Calculated properties

orthorhombic Se₅V₂ (space group Cmmm) was studied in LAK, where its largest local magnetic moment (spin contribution) equals 1.288 μB. In experiments on unstrained Li2CoCl4 (Cmmm), the ordered moment is 2.1 μB (for Co, 1.5 K, zero-field neutron powder diffraction). Li2CoCl4 (space group Cmmm) (+1.6% uniaxial strain along [100], other dimensions held) was studied in LDA+U, where its largest local magnetic moment (spin contribution) equals 2.615 μB. Within PBE+D3(BJ), trigonal NbReS₈V₂ (space group P3m1) (remark: doubtful) is found to have a largest local magnetic moment (spin contribution) of 0.794 μB. rhombohedral MnO₁₂Rb₂W₃ (space group R3̄m) was studied in PBE+U, where its largest local magnetic moment (spin contribution) equals 3.000 μB. Within PBE+U, tetragonal Mn₂O₁₀Sr₄V (space group I4/mmm) is found to have a largest local magnetic moment (spin contribution) of 3.450 μB. Within r²SCAN, LuSbV2O8 (space group I-4m2) is found to have a largest local magnetic moment (spin contribution) of 0.000 μB. Within HSE06, trigonal ordered MnTe₀.₅Se₀.₅ (space group P3m1) is found to have a largest local magnetic moment (spin contribution) of 4.536 μB. Within PBE+U, monoclinic Gd₃IrNi (space group C2/m) is found to have a largest local magnetic moment (spin contribution) of 7.030 μB.